DFT results

r²SCAN run on Sc₄C₃ (I-43d) (remark: without LO-TO splitting) finished: highest phonon wavenumber at q = 0 (without LO–TO splitting) = 604 cm^-1
PBEsol run on SrInO₆I (P312), on the lattice of RaInO6I (remark: without LO-TO splitting) finished: highest phonon wavenumber at q = 0 (without LO–TO splitting) = 634 cm^-1
PBEsol run on AgSn₄ (I4/mmm) (remark: without LO-TO splitting) finished: highest phonon wavenumber at q = 0 (without LO–TO splitting) = 113 cm^-1
PBEsol run on B₄P₂NSb (P-4m2) (remark: without LO-TO splitting) finished: highest phonon wavenumber at q = 0 (without LO–TO splitting) = 818 cm^-1
r²SCAN+D3(BJ) run on shcherbinaite (V₂O₅), +3% biaxial strain in the (100) plane, other dimensions held (remark: without LO-TO splitting) finished: highest phonon wavenumber at q = 0 (without LO–TO splitting) = 1049 cm^-1; vs measured: unstrained V2O5 (Pmmn): highest zone-centre phonon 992 cm⁻¹ (Raman spectroscopy)
PBEsol run on FrKI₂ (R-3m) (remark: without LO-TO splitting) finished: highest phonon wavenumber at q = 0 (without LO–TO splitting) = 103 cm^-1
HSE06 run on ScNiCuAl (F-43m) (remark: without LO-TO splitting) finished: highest phonon wavenumber at q = 0 (without LO–TO splitting) = 293 cm^-1
PBEsol run on Ir₂CuAl₆ (P-3m1) (remark: without LO-TO splitting) finished: highest phonon wavenumber at q = 0 (without LO–TO splitting) = 319 cm^-1
HSE06 run on Pb₂CuAuO₄ (P4/mmm), on the lattice of Ba2CuAuO4 (remark: without LO-TO splitting) finished: highest phonon wavenumber at q = 0 (without LO–TO splitting) = 545 cm^-1
PBEsol run on ordered GaP₀.₅As₀.₅ (P3m1), +1.12% shear strain between [11-20] and [1-100] (remark: without LO-TO splitting) finished: highest phonon wavenumber at q = 0 (without LO–TO splitting) = 372 cm^-1
r²SCAN run on B₂PSb (R3m) (remark: without LO-TO splitting) finished: highest phonon wavenumber at q = 0 (without LO–TO splitting) = 785 cm^-1
PBEsol run on V₃Fe (Pm-3n) (remark: without LO-TO splitting) finished: highest phonon wavenumber at q = 0 (without LO–TO splitting) = 368 cm^-1
rVV10 run on m-GaTe, +3% uniaxial strain along [010] (remark: without LO-TO splitting) finished: highest phonon wavenumber at q = 0 (without LO–TO splitting) = 258 cm^-1; vs measured: unstrained GaTe (C2/m): highest zone-centre phonon 284 cm⁻¹ (Raman scattering)
PET-OMAD-S (machine-learned potential) run on Zr2TiPt (P4/mmm) (remark: without LO-TO splitting) finished: highest phonon wavenumber at q = 0 (without LO–TO splitting) = 204 cm^-1
r²SCAN run on InB₄AsSb₄ (R3m) (remark: without LO-TO splitting) finished: highest phonon wavenumber at q = 0 (without LO–TO splitting) = 649 cm^-1
rVV10 run on TiTaSnSe₆ (P3m1) (remark: without LO-TO splitting) finished: highest phonon wavenumber at q = 0 (without LO–TO splitting) = 268 cm^-1